First-principles data

Within DFT (PBEsol), the calcium cadmium antimonide CaCd₂Sb₂ (space group #164) (at 6 gigapascals) is found to have a lowest ω_opt(Γ) (< 0 if imaginary) of 55.66 cm^-1.
alpha-ILiO₃ (at 5 gigapascals) was studied in DFT (PBEsol), where its computed Eg (direct) equals 3.257 eV.
Within SCAN, the Li-Zr-Pd-Ga compound LiZrPdGa (space group #216) (keeping the LiZrPdAl lattice) is found to have a computed Eg (direct) of 1.413 eV.
In the lab, Li2O (Fm-3m) shows a volume of 8.18 Å³/atom (diffraction). α-Li₂O was studied in PET-MAD-S 1.6 (machine-learned potential), where its volume equals 8 Å³ per atom.
Ca₄SeTe₃ (space group #65) was studied in SevenNet-l3i5 (machine-learned potential), where its GH equals 18.89 GPa, its Young's modulus E in the Hill approximation equals 48.51 GPa, its Poisson's ratio (Hill) equals 0.284, its polycrystalline P-wave velocity equals 3.884 km s⁻¹, its vt (polycrystal) equals 2.134 km s⁻¹ and its ΘD (elastic) equals 225.2 K.
Experimentally, unstrained LuVO4 (I41/amd) has a volume of 12.80 Å³/atom (298 K, diffraction). Within r2SCAN meta-GGA, zircon-type LuVO4 (space group I41/amd) (-1.2% uniaxial strain along [001]) is found to have a volume of 13 Å³ per atom.
the lanthanum manganese arsenide LaMnAs (space group #129) was studied in r2SCAN+D3(BJ), where its DOS near EF (about ±0.2 eV) equals 0.472 states/eV per atom, its spin polarization around the Fermi energy equals -49.86 % and its largest atomic spin magnetic moment equals 3.907 μB.
Within DFT (PBEsol), Ag₂CdGeSe₂Te₂ (space group #5) (+1% strain applied along the [010] axis) is found to have a lowest ω_opt(Γ) (< 0 if imaginary) of 27.31 cm^-1.
Within HSE06 hybrid DFT, InGa5BAs7 (space group R3m) (+3% uniaxial strain along [0001]) is found to have a volume of 23 Å³ per atom.
Within TASK, the magnesium beryllium selenide MgBe₂Se₃ (space group #9) is found to have a CBM effective mass of 0.36 m_e.
Experiment gives Bi2GeTe4 (alloy, R-3m) a band gap of 0.18 eV (10 K, photon-energy-dependent ARPES). Bi₂GeTe₄ (space group #160) was studied in HSE06 hybrid DFT, where its computed band gap equals 0.6 eV.
Within optB88-vdW, the tin silicide Sn₃Si₅ (space group #160) is found to have a computed band gap of 0.0 eV.
CSiSn₃ (space group #160) was studied in DFT-LDA (remark: doubtful: it includes the strain energy of another functional's geometry), where its formation energy equals 0.6 eV atom⁻¹.
the Ti-Pb compound Ti₂Pb (space group #63) was studied in MS-PBEl, where its volume equals 19 Å³ per atom.
Within r2SCAN meta-GGA, the magnesium vanadium telluride MgV₂Te₄ (space group #12) is found to have a mass per unit volume of 5.825 g/cm³, a mean nearest-neighbour (NN) spacing of 2.761 Å, a unit-cell parameter a of 14.83 Å, a cell length b of 4.002 Å, a c-axis lattice parameter of 6.759 Å and a lattice angle β of the conventional cell of 115.2 deg.
the La-Ru-Co compound La₂Ru₃Co (space group #166) was studied in BLYP (remark: doubtful: it includes the strain energy of another functional's geometry), where its formation energy equals -0.1 eV atom⁻¹.
Within optB86b-vdW, Sn4SSe7 (space group P3m1) is found to have a CBM effective mass of 0.32 m_e.
Within M05-2X, Cl₄GaSeTa (space group #5) (-3% uniaxial deformation along [100], cell otherwise fixed) is found to have a computed Eg (direct) of 4.817 eV.
Within r2SCAN meta-GGA, BaCu₂F₂S₂Sr (space group #99) is found to have a lowest ω_opt(Γ) (< 0 if imaginary) of 57.50 cm^-1, a mean clamped-ion dielectric constant of 5.008, a long-wavelength index of refraction (isotropic average) of 2.238 and a refractive index difference ne − no of -0.345.
the rubidium silver gallium fluoride RbAgGaF₅ (space group #47) (keeping the RbKGaF₅ lattice) was studied in DD-RSH-CAM, where its computed Eg (direct) equals 9.553 eV.
Within r2SCAN+SOC, the Nb-Pt compound NbPt₃ (space group #221) is found to have a DOS near EF (about ±0.2 eV) of 1.289 states/eV per atom and an average electron speed at the Fermi level of 2.292 10⁵ m/s.
Within r2SCAN meta-GGA, the palladium aluminum fluoride PdAl₂F₆ (space group #225) (keeping the PdTl₂F₆ lattice) (remark: doubtful) is found to have a mean clamped-ion dielectric constant of 3.426 and a long-wavelength index of refraction (isotropic average) of 1.851.
the Lu-Y-Pd-Al compound LuYPd₄Al₂ (space group #187) was studied in HSE06 hybrid DFT, where its computed band gap equals 0.0 eV.
F₂Mn₂OSr₂Te₂ (space group #139) (-1.5% uniaxial deformation along [110], cell otherwise fixed) was studied in CHGNet 0.3.0 (machine-learned potential) (remark: without LO-TO splitting), where its highest phonon wavenumber at q = 0 (without LO–TO splitting) equals 388 cm^-1.
Within r2SCAN+SOC, the Y-Au-In-Al compound YAuInAl₄ (space group #123) is found to have a DOS near EF (about ±0.2 eV) of 0.278 states/eV per atom.
Sc3PtIn2 (space group P4/mmm) was studied in HSE06 hybrid DFT, where its volume equals 21 Å³ per atom.
Na₃S₂Se₂V (space group #42) was studied in PET-OMAD-S (machine-learned potential), where its formation energy equals -1.0 eV atom⁻¹.
Within r2SCAN+D3(BJ)-ATM+SOC, the Pt-Cd-Cu compound Pt₂CdCu (space group #123) is found to have a volume of 15 Å³ per atom.
Within r2SCAN-L, the magnesium copper indium sulfide Mg₂CuInS₄ (space group #121) (remark: doubtful) is found to have a harmonic average of the effective mass of holes over crystal directions of 0.871 m_e.
the Sc-Pt-Zn compound Sc₃PtZn₂ (space group #164) was studied in PET-OMat-S (machine-learned potential), where its GH equals 39.19 GPa, its Young's modulus E in the Hill approximation equals 103.1 GPa, its elastic modulus C11 equals 159.8 GPa, its elastic modulus C12 equals 70.48 GPa, its elastic modulus C13 equals 50.39 GPa and its elastic modulus C33 equals 175.3 GPa.
Experimentally, unstrained InO3Y (P63cm) has a band gap of 3.8 eV (powder, diffuse reflectance edge). orthorhombic perovskite InO₃Y ((010) in-plane biaxial strain of +1.6%) was studied in DFT-LDA, where its computed band gap equals 2.6 eV.
Within DFT (PBEsol), the Sr-Y-Ga compound SrYGa (space group #129) is found to have a bulk modulus of 34 GPa.